DFT results

Crystal  Symmetry  Case  lab value  Functional  Result
YAl₂N₃  P3̄m1, No. 164  -  -  DFT (PBE)  lowest optical phonon at the zone centre (negative if imaginary) 132.7 cm⁻¹; mean electronic relative permittivity 7.604; long-wavelength refractive index (mean over directions) 2.757
CaF2-type nickel disilicide  -  uniaxial strain ε = -2% along [001]  unstrained NiSi2 (Fm-3m): volume = 13.17 Å³/atom (diffraction)  revPBE  volume 13.7 Å³ per atom
Ba₂TiRuO₆  P4/mmm, No. 123  -  -  DFT (r2SCAN)  net moment 0.20 μB per atom
ZrN (zirconium nitride)  P6̄m2, No. 187  -  -  DFT (PBEsol)  density of states within about 0.2 eV of the Fermi level 0.741 states/eV per atom; energy relative to the P63/mmc structure 353.1 meV/atom
InGa3Sb4  I-42m  Fmm2 order  -  PET-OMat-S (machine-learned potential)  energy relative to the P-4m2 order -1.219 meV/atom
Ba₂NBr  R3̄m, No. 166  -  -  DFT (PBEsol)  lattice constant a 4.110 Å; lattice constant c 23.58 Å; density 5.323 g/cm³; mean distance to the nearest neighbour 2.948 Å
Y₃AlN₄  R3̄m, No. 166  -  -  DFT (PBEsol)  volume 12.8 Å³ per atom
PbSb₂O₆ (lead metaantimonate)  R3, No. 146  -  -  SevenNet-l3i5 (machine-learned potential)  shear modulus (Hill average) 17.84 GPa; Young's modulus (Hill average) 45.84 GPa; elastic constant C11 78.64 GPa; elastic constant C12 45.68 GPa; elastic constant C13 19.83 GPa; elastic constant C33 34.67 GPa